| Crystal | Symmetry | Case | Method | Result | experiment |
|---|---|---|---|---|---|
| Li4MoO5 | P-1 | compare: structure | DFT (LDA) | volume V calculated within the local density approximation (LDA) 8.30 Å³/atom; LDA formation energy -2.415 eV per atom | volume = 8.91 Å³/atom (diffraction) |
| Zr₂CuSb₃ | P-4m2 | compare: mixture | DFT (LDA) | volume V calculated within the local density approximation (LDA) 20.90 Å³/atom; LDA formation energy -0.522 eV per atom | volume = 22.51 Å³/atom (diffraction) |
| NbPdZn₂ | Fm-3m | compare: mixture | DFT (LDA) | volume V calculated within the local density approximation (LDA) 14.18 Å³/atom; LDA formation energy -0.155 eV per atom; largest atomic magnetic moment in the local density approximation 0.00 Bohr magnetons | - |
| PdHgPb | F-43m | compare: mixture | DFT (LDA) | volume V calculated within the local density approximation (LDA) 22.22 Å³/atom; LDA formation energy -0.172 eV per atom | - |
| NiAs-type RhTe | - | compare: structure | DFT (LDA) | volume V calculated within the local density approximation (LDA) 19.10 Å³/atom; LDA formation energy -0.321 eV per atom | volume = 19.51 Å³/atom (diffraction) |
| MgGa₃Ge | P4/nmm | compare: mixture | DFT (LDA) | volume V calculated within the local density approximation (LDA) 18.11 Å³/atom; LDA formation energy -0.014 eV per atom | - |
| YNi₂RhPt₂ | Cmmm | compare: mixture | DFT (LDA) | volume V calculated within the local density approximation (LDA) 15.25 Å³/atom; LDA formation energy -0.540 eV per atom; largest atomic magnetic moment in the local density approximation 0.00 Bohr magnetons | - |
| Na₃PO₄ | Pmn2₁ | compare: structure | DFT (LDA) | volume V calculated within the local density approximation (LDA) 12.94 Å³/atom; LDA formation energy -2.427 eV per atom | Na3PO4 (P-421c): formation enthalpy = -460 kcal/mol (298 K) |